At the DFT-PBE level, Sr₃ZrSn₂O₉ (P3̄m1) (remark: without LO-TO splitting) shows a top zone-centre optical mode of 801 cm⁻¹.

At the DFT (LDA) level, HfSi (Cmmm) (remark: without LO-TO splitting) shows a top zone-centre optical mode of 321 cm⁻¹.

According to DFT-PBE, ZnSiN₂ (R3m) (remark: without LO-TO splitting) has a top zone-centre optical mode of 985 cm⁻¹.

At the DFT-PBE level, fluorite-type SrCl₂ (Fm3̄m) (remark: without LO-TO splitting) shows a top zone-centre optical mode of 171 cm⁻¹.

At the DFT-PBEsol level, a sheet of PtSe2 (on the lattice of PtS2) (remark: without LO-TO splitting) shows a top zone-centre optical mode of 241 cm⁻¹.

According to DFT-PBEsol, Lu₂CH₂ (I4̄m2) (remark: without LO-TO splitting) has a top zone-centre optical mode of 1649 cm⁻¹.

According to MACE-MPA-0 (machine-learned potential), Hf3Zr3C4 (P3m1) (remark: without LO-TO splitting) has a top zone-centre optical mode of 581 cm⁻¹.

According to DFT-PBE, ordered Si₀.₅Sn₀.₅ (Fm3̄m) (+1.5% biaxial strain in the (001) plane, other dimensions held) (remark: without LO-TO splitting) has a top zone-centre optical mode of 191 cm⁻¹.

According to PBE+D3(BJ), WS2 (P63/mmc) (+3% biaxial strain in the (0001) plane, other dimensions held) (remark: without LO-TO splitting) has a top zone-centre optical mode of 422 cm⁻¹. As measured, WS2 (P63/mmc) has a highest zone-centre phonon of 438 cm⁻¹ (at 300 K, by infrared reflectance, on a pressed pellet).

According to DFT-PBEsol, MoReS₆ (P4/m) (remark: without LO-TO splitting) has a top zone-centre optical mode of 462 cm⁻¹.

According to DFT-PBE, α-cristobalite SiO2 (P41212) (remark: without LO-TO splitting) has a top zone-centre optical mode of 1173 cm⁻¹. Measurements on it find a highest zone-centre phonon of 1196 cm⁻¹ (powder, infrared spectroscopy).

According to SevenNet-0 (machine-learned potential), ordered NiSi₀.₅Ge₀.₅ (Pmc2₁) (remark: without LO-TO splitting) has a top zone-centre optical mode of 336 cm⁻¹.

At the SevenNet-l3i5 (machine-learned potential) level, tetragonal CsO2 (I4/mmm) (+2% biaxial strain in the (001) plane) (remark: without LO-TO splitting) shows a top zone-centre optical mode of 1109 cm⁻¹. When unstrained CsO2 (I4/mmm) is measured, the highest zone-centre phonon is 1137 cm⁻¹ (300 K, Raman).

According to MACE-MPA-0 (machine-learned potential), PbSrSn2O6 (Fm-3m) (remark: without LO-TO splitting) has a top zone-centre optical mode of 737 cm⁻¹.

At the rigid-ion Morse (force field) level, ordered CaZr₀.₅Ti₀.₅O₃ (P4mm) (remark: doubtful: it relaxed to a cell whose proportions differ from the given one's by over 8%; without LO-TO splitting) shows a top zone-centre optical mode of 1016 cm⁻¹.

According to DFT (LDA), HfAg (P4/nmm) (remark: without LO-TO splitting) has a top zone-centre optical mode of 175 cm⁻¹.

At the PET-OMat-S (machine-learned potential) level, NiAs-type MoN (at 10 GPa) (remark: without LO-TO splitting) shows a top zone-centre optical mode of 591 cm⁻¹.

According to DFT-PBEsol, 6H-SiC (started as P63mc) (remark: without LO-TO splitting) has a top zone-centre optical mode of 931 cm⁻¹. In the lab, SiC (3-layer polytype, F-43m) shows a highest zone-centre phonon of 795 cm⁻¹ (Raman).

At the AM05 level, zinc-blende MgTe (remark: without LO-TO splitting) shows a top zone-centre optical mode of 234 cm⁻¹. Experiment gives MgTe (phase not stated) a zone-centre TO phonon of 235 cm⁻¹ (300 K, Raman spectroscopy).

At the MACE-MPA-0 (machine-learned potential) level, YNbO₄ (Cmmm) (at 1.5 GPa) (remark: without LO-TO splitting) shows a top zone-centre optical mode of 751 cm⁻¹. As measured, YNbO4 (M fergusonite (monoclinic), C2/c) at ambient pressure has a highest zone-centre phonon of 832 cm⁻¹ (Raman-active modes only, Raman spectroscopy).

At the MACE-MPA-0 (machine-learned potential) level, CaF₂ (Fm3̄m) (+0.5% uniaxial strain along [001]) (remark: without LO-TO splitting) shows a top zone-centre optical mode of 289 cm⁻¹. In the lab, unstrained CaF2 (fluorite, Fm-3m) shows a highest zone-centre phonon of 320 cm⁻¹ (Raman spectroscopy).

According to SevenNet-0 (machine-learned potential), Ti₂CN (P4/mmm) (remark: without LO-TO splitting) has a top zone-centre optical mode of 542 cm⁻¹.

According to DFT-PBE, GeS₂ (I4̄2d) (remark: without LO-TO splitting) has a top zone-centre optical mode of 382 cm⁻¹.

At the PW91 level, wurtzite ZnS (P63mc) (remark: without LO-TO splitting) shows a top zone-centre optical mode of 339 cm⁻¹. In the lab, ZnS (F-43m) shows a highest zone-centre phonon of 277.5 cm⁻¹ (16 K, Raman scattering).